BLYP gives TlAgGeBr6 [No. 149] a volume of 37 Å3/atom. SevenNet-l3i5 (machine-learned potential) gives monoclinic BiBaO3 [No. 12] (remark: without LO-TO splitting) a maximum zone-center phonon frequency (no LO-TO splitting) of 461 cm^-1. When it is measured, the highest zone-centre phonon is 570 cm⁻¹ (monoclinic distorted perovskite, Raman scattering). PBE0 predicts that fluorite TiO2 [No. 225] has a volume of 9 Å3/atom. When TiO2 (P42/mnm) is measured, the volume is 10.41 Å³/atom (diffraction). HSE06 predicts that Hg3CdSnS5 [No. 160] has a calculated VBM–CBM gap of 1.0 eV. rMS-RPBEl gives SnInMg6 [No. 123] an E_form of -0.1 eV per atom. HISS predicts that V3Ta3Se4 [No. 38] has a calculated VBM–CBM gap of 0.0 eV. r²SCAN gives Pd2Ta [No. 71] a volume of 16 Å3/atom. In the lab, Pd2Ta (Immm) shows a volume of 15.36 Å³/atom (diffraction). r²SCAN predicts that Ir3Cr [No. 221] (+1% [111] uniaxial strain) has a lowest ω_opt(Γ) (< 0 if imaginary) of 124.7 cm^-1.